DFT results

Q: What does AM05 give for W3GeSi5 (No. 8)?
A: The volume is 13.5 Å³ per atom.

Q: What does DFT (LDA) give for Al4Se3S (Cm)?
A: The volume is 23.2 Å³ per atom.

Task: estimate the GFN1-xTB (tight binding) result for NbWS2Se2 (No. 156).
Answer: volume 17.6 Å³ per atom

Task: estimate the DFT (PBE) result for GeSi2O6 (No. 5) (biaxial ε_∥ = +1.2%, (010) plane).
Answer: volume 13.9 Å³ per atom

Task: estimate the r2SCAN+rVV10 result for Pt.
Answer: volume 15.2 Å³ per atom
In experiments on Pt (Fm-3m), the volume is 15.08 Å³/atom (diffraction).

Task: estimate the PET-OMAD-S (machine-learned potential) result for W3TeO12 (No. 38).
Answer: volume 14.0 Å³ per atom

Q: What does DFT (PBEsol) give for AuGaS3 (No. 9)?
A: The volume is 19.7 Å³ per atom.

Task: estimate the DFT (PBE) result for YSc2In2N5 (No. 44) (-1% uniaxial strain parallel to [100]).
Answer: volume 12.8 Å³ per atom

Task: estimate the PET-OMat-S (machine-learned potential) result for GaSbN2 (No. 156) (P = 0.5 GPa).
Answer: volume 16.8 Å³ per atom

Task: estimate the DFT (PBE) result for LiGaAsCl (No. 24) (P = 6 GPa).
Answer: volume 19.9 Å³ per atom

Task: estimate the DFT (PBE) result for zinc-blende CdSe (+1.5% uniaxial strain parallel to [001]).
Answer: volume 29.9 Å³ per atom
Measurements on unstrained CdSe (P63mc) find a volume of 28.05 Å³/atom (diffraction).

Task: estimate the PET-MAD-S 1.6 (machine-learned potential) result for Li4GaBSb2 (No. 166) (P = 6 GPa).
Answer: volume 15.3 Å³ per atom

Task: estimate the CHGNet 0.3.0 (machine-learned potential) result for Th2Co17 (No. 166) (-1.5% uniaxial strain parallel to [11-20]).
Answer: volume 12.8 Å³ per atom

Task: estimate the PBE+U result for Ba3Co2MoO9 (No. 194).
Answer: volume 12.9 Å³ per atom

Q: What does PBE+D3(BJ) give for Ga2S2Se (P-3m1)?
A: The volume is 22.5 Å³ per atom.

Task: estimate the DFT (PBE) result for CaHgF2I2 (R-3m).
Answer: volume 36.8 Å³ per atom

Task: estimate the DFT (PBEsol) result for CdCr2Te4 (No. 227).
Answer: volume 27.0 Å³ per atom

Task: estimate the CHGNet 0.3.0 (machine-learned potential) result for rock-salt SrO (Fm-3m).
Answer: volume 17.6 Å³ per atom
When it is measured, the volume is 17.01 Å³/atom (diffraction).

Task: estimate the MACE-MPA-0 (machine-learned potential) result for hexagonal BaVSe3 (No. 194) (biaxial ε_∥ = +3%, (0001) plane).
Answer: volume 26.0 Å³ per atom
Experimentally, unstrained BaVSe3 (P63/mmc) has a volume of 24.87 Å³/atom (diffraction).

Q: What does DFT (PBE) give for TiSiO4 (Cmmm) (+2% uniaxial strain along [001])?
A: The volume is 9.4 Å³ per atom.

Task: estimate the DFT (r2SCAN) result for TaGa (No. 123).
Answer: volume 16.3 Å³ per atom

Task: estimate the PET-OMat-S (machine-learned potential) result for zinc-blende HgTe.
Answer: volume 37.1 Å³ per atom
When HgTe (F-43m) is measured, the volume is 33.70 Å³/atom (diffraction).

Q: What does DFT (PBEsol) give for Al6P5As (P3m1) (+1% biaxial strain in the (0001) plane)?
A: The volume is 21.2 Å³ per atom.

Task: estimate the GFN1-xTB (tight binding) result for Mo3ReS8 (No. 187) (remark: doubtful: it relaxed to a cell whose proportions differ from the given one's by over 8%).
Answer: volume 17.7 Å³ per atom